First-principles data

Formula	Space group	Case	observed	Method	Remark	Result
PbS2	-	(010)-oriented film, roughly 10 Å in thickness, outermost Pb sites occupied by Mn	-	r²SCAN	-	computed band gap 0.18 eV
zinc-blende BP	F-43m	Bi substituting for P, 1 of 27 replaced	undoped BP (F-43m): band gap = 2.0 eV (300 K)	DD-r²SCANH	-	computed widest gap near the Fermi level 1.818 eV; computed gap between filled and empty levels 1.818 eV
InGaSe3	C2/m	neutral Ga-on-In antisite, 30 atoms per supercell, pure elements as reference	-	LDA	doubtful: it includes the strain energy of another functional's geometry	defect formation energy 0.21 eV
(11-20) AlB3N4 surface	R3m	thickness t = 4.0 Å	-	HSE	-	computed band gap 2.08 eV
(1 1 0) YZr4Ru5 surface	P4/mmm	thickness t = 4.6 Å	-	GGA-PBEsol	-	work function 4.00 eV
ordered In0.8Al0.2P0.6As0.4	Imm2	-	-	r²SCAN	-	mean electron mass 0.08 electron masses
Zr4ZnN3	P63/mmc	neutral interstitial Zn, 48 atoms per supercell, pure elements as reference	-	r²SCAN+SOC	doubtful: it includes the strain energy of another functional's geometry	defect formation energy -1.16 eV
Mg3Se2S	Pm	-	-	r²SCAN	-	mean electron mass 0.24 electron masses
(11-20) BaPtZnIn surface	R3m	thickness t = 6.7 Å	-	HISS+SOC	-	density of states within about 0.2 eV of the Fermi level 0.289 states/eV per atom
(1 1 0) Mg3BN3 surface	P4/mmm	thickness t = 10.9 Å	-	GGA-PBEsol	-	surface energy 0.80 J/m²
ZrCu7Al5	Cm	Zn substituting for Al (next to 5 Al, 8 Cu and 1 Zr), 1 in 10	-	LDA	-	density of states within about 0.4 eV of the Fermi level 0.315 states/eV per atom
(1 1 0) Ti2FePtSb2 surface	I-42d	thickness t = 6.4 Å	-	HISS	-	ionization potential 4.79 eV